{"formula": "MgZnTe2", "sg": "P-4m2", "xc": "PET-OMAD-S (machine-learned potential)", "atomic volume [A^3/atom]": 31}
{"formula": "SrCsBr₃", "sg": "#62", "case": "uniaxial [010] strain of -0.75%", "xc": "PET-OMAD-S (machine-learned potential)", "atomic volume [A^3/atom]": 39}
{"formula": "rutile TaO₂", "case": "at a pressure of 6 GPa", "xc": "revTPSS", "atomic volume [A^3/atom]": 12, "measured": "TaO2 (I41/a) at ambient pressure: volume = 11.31 Å³/atom (diffraction)"}
{"formula": "Cs2LiInCl6", "sg": "Fm-3m", "case": "at 1.5 GPa", "xc": "r2SCAN+SOC", "atomic volume [A^3/atom]": 26, "measured": "Cs2LiInCl6 (R-3m) at ambient pressure: volume = 28.02 Å³/atom (diffraction)"}